Computed values

## orthorhombic V<sub>4</sub>ZrN<sub>5</sub> [Immm]
DFT (PBEsol) results
atomic volume: 9.2 A^3/atom

## tetragonal TiSnPb<sub>2</sub>O<sub>6</sub> [P4/mmm]
DFT (PBE) results
hole effective mass (harmonic mean over directions): 0.454 m0

## vacancy-ordered double perovskite Cs2SnCl6 [Fm-3m], +1% biaxial strain in the (001) plane
DFT (PBE) results
calculated band gap E<sub>g</sub>: 2.66 eV
observed: unstrained Cs2SnCl6 (cubic vacancy-ordered perovskite, Fm-3m): optical gap 4.4 eV (powder, optical absorption)

## tetragonal Cr<sub>2</sub>InAgO<sub>8</sub> [I-4], (001)-plane biaxial strain: -0.8%
PET-OMAD-S (machine-learned potential) results
atomic volume: 11.2 A^3/atom